Simulation summary

cubic Au3PS4 (P-43m); MS2; mean atomic volume: 21.3 Å³/atom
Nb3In (Pm-3n), at 12 GPa; DFT-HSE06; mean atomic volume: 17.3 Å³/atom [observed: Nb3In (Pm-3n) at ambient pressure: volume = 18.64 Å³/atom (diffraction)]
MgIn3Sc4Ni2 (Amm2); MACE-MPA-0 (machine-learned potential); mean atomic volume: 20.2 Å³/atom
Cu2YGaS4 (I-4); DFT-HSE06; mean atomic volume: 21.1 Å³/atom
trigonal CoAuIn3 (P3m1), under 9 GPa; MACE-MPA-0 (machine-learned potential); mean atomic volume: 18.6 Å³/atom
TiNb2CN2 (P-3m1); r²SCAN+SOC; mean atomic volume: 10.5 Å³/atom
hcp Ar, under 2 GPa; r²SCAN+D3(BJ); mean atomic volume: 28.8 Å³/atom
orthorhombic SiO2 (C222_1), under 6 GPa; DFT-PBEsol; mean atomic volume: 12.4 Å³/atom [observed: SiO2 (C2221) at ambient pressure: volume = 15.08 Å³/atom (diffraction)]
cubic InNbO4 (F-43m); DFT-r2SCAN; mean atomic volume: 29.4 Å³/atom [observed: InNbO4 (P2/c): volume = 11.96 Å³/atom (diffraction)]
orthorhombic RbHS (Cmcm), under 6 GPa; r²SCAN+D3(BJ)-ATM; mean atomic volume: 19.1 Å³/atom
cubic Mg2NiAg (Fm-3m); DFT (LDA); mean atomic volume: 15.0 Å³/atom
tetragonal Hf4AgCu (P4/mmm); DFT-HSE06; mean atomic volume: 19.9 Å³/atom
rhombohedral VPbO2 (R-3m), uniaxial [11-20] strain of -2%; DFT-HSE06; mean atomic volume: 14.4 Å³/atom
Ba3SrAsBiO (Imm2); DFT-PBEsol; mean atomic volume: 32.8 Å³/atom
orthorhombic V2MoO8 (Cmm2), -1% (001) biaxial strain; DFT-r2SCAN; mean atomic volume: 13.2 Å³/atom [observed: unstrained V2MoO8 (Cmm2): volume = 13.18 Å³/atom (diffraction)]
tetragonal Ca2ZrTiN4 (P4mm); DFT-r2SCAN; mean atomic volume: 14.7 Å³/atom